MACE-MPA-0 (machine-learned potential) run on PbSrZr₂O₆ [I4̄2m] finished: lowest ω_opt(Γ) (< 0 if imaginary) = -91.69 1/cm
EAM (force field) run on hcp Re [P63/mmc], +0.8% uniaxial strain along [1-100] finished: lowest ω_opt(Γ) (< 0 if imaginary) = 126.3 1/cm
DFT-PBE run on WSTe, two-dimensional (2D) nanosheet, ε_biax = -0.5% in plane finished: lowest ω_opt(Γ) (< 0 if imaginary) = 149.3 1/cm
DFT-PBE run on KNaH₂S₂ [Pm], -1% biaxial strain parallel to (001) finished: lowest ω_opt(Γ) (< 0 if imaginary) = 44.41 1/cm, mean electronic dielectric constant ε_∞ = 2.984, long-wavelength index of refraction (isotropic average) = 1.727
DFT (LDA) run on Ag₂BiGaO₄ [P3̄m1] finished: lowest ω_opt(Γ) (< 0 if imaginary) = 11.44 1/cm
PET-OMat-S+D3(BJ) (machine-learned potential) run on Sc₂S₂Se [P3̄m1] finished: lowest ω_opt(Γ) (< 0 if imaginary) = -29.54 1/cm
GFN1-xTB (tight binding) run on WMoSe₄, two-dimensional (2D) nanosheet, ε_biax = -1% in plane finished: lowest ω_opt(Γ) (< 0 if imaginary) = 90.34 1/cm
MACE-MPA-0 (machine-learned potential) run on Ba₂PbNbO₆ [P4/mmm] finished: lowest ω_opt(Γ) (< 0 if imaginary) = -238.1 1/cm
DFT-PBEsol run on Mg₂Cd₂CaZnSe₆ [Cm] finished: lowest ω_opt(Γ) (< 0 if imaginary) = 27.19 1/cm, mean electronic dielectric constant ε_∞ = 5.832, long-wavelength index of refraction (isotropic average) = 2.415
SevenNet-0 (machine-learned potential) run on CoPtNi2 [Pmm2] finished: lowest ω_opt(Γ) (< 0 if imaginary) = 98.79 1/cm
SevenNet-l3i5 (machine-learned potential) run on CoTl₃ [P4₂/mnm] finished: lowest ω_opt(Γ) (< 0 if imaginary) = -41.04 1/cm
PBE+D3(BJ) run on LuOI [P4/nmm], +2% biaxial strain in the (001) plane, other dimensions held finished: lowest ω_opt(Γ) (< 0 if imaginary) = 44.01 1/cm, mean electronic dielectric constant ε_∞ = 4.963, long-wavelength index of refraction (isotropic average) = 2.228, refractive index difference n_e − n_o = -0.232
DFT-PBEsol run on Mg₂ZnO₃ [P3̄m1], under uniaxial strain of -1% in the [0001] direction finished: lowest ω_opt(Γ) (< 0 if imaginary) = 145.6 1/cm, mean electronic dielectric constant ε_∞ = 3.710, long-wavelength index of refraction (isotropic average) = 1.926, refractive index difference n_e − n_o = -0.026
MACE-MPA-0 (machine-learned potential) run on ScInO₃ [R3c], +0.5% biaxial strain parallel to (101̄0) finished: lowest ω_opt(Γ) (< 0 if imaginary) = 133.3 1/cm
DFT-PBEsol run on PZT 50/50 [P4mm] finished: lowest ω_opt(Γ) (< 0 if imaginary) = 40.69 1/cm, mean electronic dielectric constant ε_∞ = 6.536, long-wavelength index of refraction (isotropic average) = 2.557, refractive index difference n_e − n_o = -0.085; vs expt.: PbZr0.5Ti0.5O3 (alloy, P4mm): refractive index = 2.54 (film, ellipsometry at 633 nm); PbZr0.5Ti0.5O3 (perovskite, P4mm): electronic permittivity = 5.64 (film, spectroscopic ellipsometry)
DFT-PBE run on Al₂AsSb [R3m], +2% biaxial strain parallel to (112̄0) finished: lowest ω_opt(Γ) (< 0 if imaginary) = 61.74 1/cm